Simulation summary

PBEsol gives TaCo2 (#227) (AFM, alternating (001) planes) a theoretical band gap of 0.00 eV.
Experiment gives YPd3 (Pm-3m) a volume of 16.83 Å³/atom (diffraction). PET-OMAD-S (machine-learned potential) predicts that AuCu3-type YPd3 has a volume of 16.7 Å^3/atom.
PET-MAD-S 1.6 (machine-learned potential) gives GeSi2C3 (#156) (remark: doubtful: it includes the strain energy of another functional's geometry) a ΔHf of 0.57 eV atom⁻¹.
SevenNet-l3i5 (machine-learned potential) predicts that MgTiCl6 (#148) has a volume of 23.6 Å^3/atom.
PBEsol predicts that Lu4AsTe3 (#65) (at p = 0.5 GPa) has a volume of 25.3 Å^3/atom.
vdW-DF-cx predicts that CaRuO4 (I41/amd) has a theoretical band gap of 0.43 eV.
r2SCAN gives BaCu3O4 (Cmmm) (+1.5% uniaxial strain along [001]) (remark: doubtful) a magnetization M of 0.12 Bohr magnetons per atom.
PET-MAD-S 1.6 (machine-learned potential) gives Sc4C2SbAs (#187) (+0.5% (11-20) biaxial strain) a volume of 17.3 Å^3/atom.